compound; symmetry; system; functional; mean atomic volume [Å3/atom]; experiment
triclinic SrAg2GeS3Se; P1, no. 1; -; HSE06; 24; -
tetragonal GeSe2; P4_12_12, no. 92; -; PBEsol; 26; -
rhombohedral Ni2AuAl4; R-3m, no. 166; -; PBEsol; 15; -
orthorhombic Ga5N3Se3; Pmm2, no. 25; -; BEEF-vdW; 17; -
L12 MnPt3; Pm-3m, no. 221; ferromagnetic alignment; AM05; 14; MnPt3 (Pm-3m): volume = 14.80 Å³/atom (diffraction)
cubic CaLaIn4; F-43m, no. 216; -; r²SCAN; 27; -
trigonal In5GaSb5As; P3m1, no. 156; -0.75% biaxial strain parallel to (0001); N12; 32; -
tetragonal BiPOS2; P4/nmm, no. 129; -; vdW-DF2; 21; -
CuZr2Sb3; P-4m2; +1% biaxial strain in the (001) plane; LDA; 21; unstrained CuZr2Sb3 (P-4m2): volume = 22.51 Å³/atom (diffraction)
tetragonal WNi5Al4; P4/mmm, no. 123; -; PBEsol; 12; -
orthorhombic HfZr6In; Amm2, no. 38; -; PET-OMat-S (machine-learned potential); 23; -
trigonal Mg2Al2Se5; P-3m1, no. 164; -; rev-vdW-DF2; 23; -
trigonal SrMnWO6; P312, no. 149; -; r²SCAN; 13; -
MgPb3S3Se; R3m; +3% biaxial strain in the (0001) plane; PBEsol; 25; -
rhombohedral CIN; R3m, no. 160; -; r²SCAN+D3(BJ)+SOC; 26; -
cubic La6GdSe8; Fm-3m, no. 225; -; HSE06; 30; -